Calculated properties

When the (1-12) surface of Ca17CuMo5ReO36 (space group P1) is calculated with DFT (r2SCAN), the surface energy is 1.00 J/m2.
When the (11-20) surface of (XeF2)(TeF6) (space group R-3) is calculated with r²SCAN+rVV10, the surface energy is 0.05 J/m2.
When Sc2WO6 (space group Pbcn) is calculated with DFT (r2SCAN), the calculated density is 5.91 g/cm3, the signed distance to the hull of all other phases (positive above) is -6 meV/atom and the cohesive energy is 6.88 eV per atom.
We ran hybrid DFT (HSE06) on Ga3AlSbAs3 (space group Pmm2) and found that its magnetic moment per atom is 0.00 μB per atom.
We ran DFT (r2SCAN) on Mg$_{2}$CrO$_{5}$ (space group C2/m) and found that its volume per atom is 13.3 Å3/atom.
We ran DFT (r2SCAN) on Sr$_{8}$O$_{7}$(O$_{2}$) (space group Immm) and found that its calculated density is 4.86 g/cm3 and its cohesive energy is 5.12 eV per atom.
We ran DFT (r2SCAN) on Rh$_{5}$Ge$_{3}$ (space group Pbam) and found that its magnetic moment per atom is 0.00 μB per atom.
When VAl$_{4}$ (space group C2/m) is calculated with DFT (r2SCAN) (remark: the magnetic order is undecided), the magnetic moment per atom is 0.00 μB per atom.
When Al7Ge2P7 (space group R3m) is calculated with r²SCAN+rVV10, the K$_{0}$ is 87 GPa.
When Ta2SiTe4 (space group P21/c) is calculated with r²SCAN+rVV10, the formation energy from the elements is -0.44 eV per atom.
When GeAs (space group R3m) is calculated with rev-vdW-DF2, the magnetic moment per atom is 0.00 μB per atom.
When YNbO4 (space group P2/c) is calculated with DFT (r2SCAN), the volume per atom is 12.2 Å3/atom. As measured, YNbO4 (C2/c) has a volume of 12.36 Å³/atom (diffraction).
We ran DFT (r2SCAN) on Sn$_{2}$GeMo$_{3}$O$_{12}$ (space group Pnma) and found that its magnetic moment per atom is 0.00 μB per atom.
We ran DFT (r2SCAN) on Ru$_{3}$Al (space group P6$_{3}$/mmc) and found that its maximum magnetic moment on an individual atom is 0.63 μB, its μ_0M_s is 0.41 T, its magnitude of the spin polarisation P at the Fermi energy is 3 % and its energy advantage of parallel spin alignment over the best alternative arrangement is 6 meV per magnetic atom.
We ran DFT (r2SCAN) on NaRhSn$_{2}$ (space group I$\bar{4}$2d) and found that its formation energy from the elements is -0.07 eV per atom.
We ran r²SCAN+rVV10 on the (0001) facet of Th$_{5}$Bi$_{3}$ (space group P6$_{3}$/mcm) and found that its workfunction is 3.13 eV.
When CrCoB (space group Pnma) is calculated with DFT (r2SCAN), the rigidity modulus is 154 GPa and the Young's modulus is 376 GPa.
We ran RPBE on the (100) facet of Mn$_{2}$FeOs$_{2}$Ir (space group Pmma) (remark: on (100), next to Ir, Mn and Os) and found that its RPBE activation energy for N$_{2}$ dissociation from the gas phase is 1.41 eV.
We ran DFT (r2SCAN) on HgZn$_{2}$O$_{3}$ (space group Fdd2) and found that its formation energy from the elements is -1.14 eV per atom.
We ran r²SCAN+U+rVV10 on the (001) facet of CuCrO$_{4}$ (space group P$\bar{1}$) and found that its surface energy is 0.23 J/m2.
When the (110) facet of Ta$_{3}$Ru$_{8}$Al$_{3}$Sn$_{2}$ (space group Pm$\bar{3}$m) is calculated with DFT (r2SCAN), the surface energy is 2.36 J/m2.
We ran DFT (PBEsol) on MgB2C2 (space group Pbcn) and found that its K$_{0}$ is 160 GPa.
When K$_{2}$MgBr$_{4}$ (space group I4/mmm) is calculated with r²SCAN+rVV10, the formation energy from the elements is -1.84 eV per atom.
When BaSi$_{5}$BO$_{2}$N$_{7}$ (space group P1) is calculated with DFT (r2SCAN), the formation energy from the elements is -1.67 eV per atom.
We ran r²SCAN+rVV10 on Cs$_{2}$NaSiSe (space group P$\bar{4}$2m) and found that its calculated density is 3.67 g/cm3, its signed distance to the hull of all other phases (positive above) is 51 meV/atom and its cohesive energy is 2.87 eV per atom.
We ran r²SCAN+U on Mn$_{2}$CrSbO$_{6}$ (space group R32) and found that its calculated density is 5.64 g/cm3 and its signed distance to the hull of all other phases (positive above) is 89 meV/atom.
We ran DFT (r2SCAN) on Ca$_{3}$BiI$_{3}$ (space group Pm$\bar{3}$m) and found that its r2SCAN electronic dielectric constant is 5.59.
We ran DFT (r2SCAN) on the (112) facet of Ba$_{3}$SiO$_{4}$ (space group I4/mcm) and found that its surface energy is 0.25 J/m2.
When BaLaZr$_{2}$AsO$_{5}$ (space group P4/nmm) is calculated with DFT (r2SCAN), the calculated density is 5.94 g/cm3, the signed distance to the hull of all other phases (positive above) is 103 meV/atom and the cohesive energy is 6.62 eV per atom.
When the Ag interstitial in In$_{4}$ZrSe$_{2}$S$_{6}$ (space group R3m) is calculated with r²SCAN+rVV10, the change in cell volume induced by one extra silver atom is 17.8 Å³ and the change in the cell's net magnetic moment due to a single silver interstitial is 0.00 μB.
We ran DFT (r2SCAN) on SmZr$_{2}$N$_{3}$ (space group P6$_{3}$mc) and found that its rigidity modulus is 146 GPa and its Young's modulus is 359 GPa.
When ordered Sr$_{0.5}$Ca$_{0.5}$I$_{2}$ (space group P2$_{1}$2$_{1}$2$_{1}$) is calculated with hybrid DFT (HSE06), the calculated minimum direct energy gap is 4.80 eV and the calculated E$_{g}$ (with SOC) is 4.49 eV.